CsPo (space group Pbam) by DFT-r2SCAN → formation energy per atom -0.95 eV per atom
bilayer nickelate La326, pressurized to 2 GPa by BEEF-vdW → mean atomic volume 14.0 Å^3/atom; vs observed: La3Ni2O6 (I4/mmm) at ambient pressure: volume 13.83 Å³/atom (298 K, diffraction)
ZrMoSi (space group Pnma, No. 62) by DFT (LDA) → average DOS within approximately ±0.4 eV of the Fermi level 0.490 states/eV per atom
CdHg₄Se₅ (space group I4̄, No. 82), (001) plane strained biaxially by -4.5% by B3PW91 → calculated Eg 0.35 eV
B₂Al₃AsSb₄ (space group Cm, No. 8) by PET-OMat-S+D3(BJ) (machine-learned potential) → mean atomic volume 23.2 Å^3/atom
copper cadmium germanium sulfide (space group C2, No. 5) by SCAN0 → calculated Eg 2.67 eV; vs observed: Cu2CdGeS4 (orthorhombic wurtzite-like, Pmn21): band gap 2.05 eV (quoted from earlier experiment)
Mn₂InN (space group P6₃/mmc, No. 194) by DFT-PBEsol (remark: not the ground state) → elastic constant C13 90.66 GPa, elastic constant C33 217.4 GPa, elastic constant C44 82.84 GPa, maximum local spin moment 1.587 μ_B, Poisson's ratio (Hill) 0.271, polycrystalline longitudinal elastic wave velocity vl 5.491 km s⁻¹
Ba2SrCdTe4 (space group Cmmm) by DFT-PBEsol → mean atomic volume 37.6 Å^3/atom
Al₃GaS₄Te₂ (space group Cm, No. 8) by DFT (LDA) → average DOS within approximately ±0.2 eV of the Fermi level 0.066 states/eV per atom
Ag₂Ga₂STe₃ (space group P1, No. 1) by PBE0 → calculated Eg 2.03 eV
Cu₄CdHgI₈ (space group Amm2, No. 38) by SCAN+rVV10 → harmonic mean of the directional hole effective masses 0.593 m_0
Ba3Tb2O5Cl2 (space group I4/mmm) by DFT-PBEsol → calculated Eg 0.18 eV